{"compound": "D019 Cd3Mg", "system": "(0001) facet, 5.0 Å film", "method": "PBEsol", "WF [eV]": 4.2}
{"compound": "niobium metal", "space_group": "#229", "system": "(110) facet, 14.0 Å film", "method": "PBEsol", "WF [eV]": 4.6, "lab value": "work function = 4.63 eV ((110) face)"}
{"compound": "L12 In3Y", "system": "(111) facet, 10.7 Å film", "method": "PBE", "WF [eV]": 3.9}
{"compound": "C11b Cr2Al", "space_group": "I4/mmm", "system": "(100) surface, 8.9 Å film", "method": "PBE", "remark": "doubtful", "WF [eV]": 3.9}